{"compound": "MgLuNO", "space_group": "#123", "system": "+1% biaxial strain parallel to (110)", "method": "PBEsol", "volume [Å³/atom]": 11.9}
{"compound": "NiPt2Ru3", "space_group": "#123", "system": "(100)-plane biaxial strain: +1.5%, cell clamped out of plane", "method": "r2SCAN", "average DOS within approximately ±0.2 eV of the Fermi level [states/eV per atom]": 1.262, "energy relative to the unstrained structure [meV/atom]": 12.42, "direction-averaged in-plane stress σip (positive for tension) [GPa]": 9.261}
{"compound": "rocksalt GaN", "space_group": "#225", "method": "r²SCAN+SOC", "volume [Å³/atom]": 9.4, "experiment": "GaN (P63mc): volume 11.52 Å³/atom (diffraction)"}
{"compound": "In2Al3PAs4", "space_group": "I-4m2", "system": "+1.2% shear strain between [001] and [100]", "method": "PBEsol", "remark": "doubtful", "direction-averaged optical dielectric constant": 10.93, "direction-averaged n(0)": 3.306}
{"compound": "TaZrTiSe6", "space_group": "#156", "method": "LDA (VWN)", "average DOS within approximately ±0.2 eV of the Fermi level [states/eV per atom]": 0.408}
{"compound": "InPt2Ti2Sb", "space_group": "#122", "method": "B1WC", "volume [Å³/atom]": 19.2}
{"compound": "PbNa2GeCl6", "space_group": "#146", "method": "PBEsol", "compression modulus [GPa]": 18}
{"compound": "Ni4PdCo", "space_group": "#156", "system": "+2.4% strain applied along the [11-20] axis", "method": "WC", "average DOS within approximately ±0.2 eV of the Fermi level [states/eV per atom]": 1.442, "spin polarisation in the vicinity of the Fermi level [%]": -74.70, "maximum spin magnetic moment on a single atom [μB]": 1.782}
{"compound": "Zn4BeSe3Te2", "space_group": "#44", "method": "PBEsol", "polycrystalline transverse sound velocity [km s⁻¹]": 2.321, "elastic Debye temperature θD [K]": 269.9}
{"compound": "Na3H2At", "space_group": "#139", "system": "(001)-plane biaxial strain: +2%, cell clamped out of plane", "method": "r2SCAN", "lowest zone-center optical phonon frequency (negative if imaginary) [1/cm]": 55.53, "direction-averaged optical dielectric constant": 3.374, "direction-averaged n(0)": 1.837, "extraordinary minus ordinary refractive index": 0.007}
{"compound": "PtAl", "space_group": "#123", "method": "HSEsol", "average DOS within approximately ±0.4 eV of the Fermi level [states/eV per atom]": 0.270, "highest Γ-point phonon frequency of the simulation cell [1/cm]": 289.5}
{"compound": "AgAlF6", "space_group": "R-3", "method": "SevenNet-0 (machine-learned potential)", "volume [Å³/atom]": 13.3}
{"compound": "CuIr2Ta", "space_group": "#139", "system": "+0.8% biaxial strain parallel to (001)", "method": "PET-MAD-S 1.6 (machine-learned potential)", "lowest zone-center optical phonon frequency (negative if imaginary) [1/cm]": 131.3}
{"compound": "Ti2GaP", "space_group": "Cmcm", "method": "PET-OMat-S (machine-learned potential)", "remark": "without LO-TO splitting", "maximum zone-center phonon frequency (no LO-TO splitting) [1/cm]": 424}
{"compound": "InAgMg2Te4", "space_group": "#121", "method": "LMBJ", "directional harmonic mean hole mass ⟨1/mh*⟩⁻¹ [mₑ]": 0.428}
{"compound": "CdRuSrH6", "space_group": "#8", "method": "PET-OMAD-S+D3(BJ) (machine-learned potential)", "ΔHf [eV atom⁻¹]": -0.36}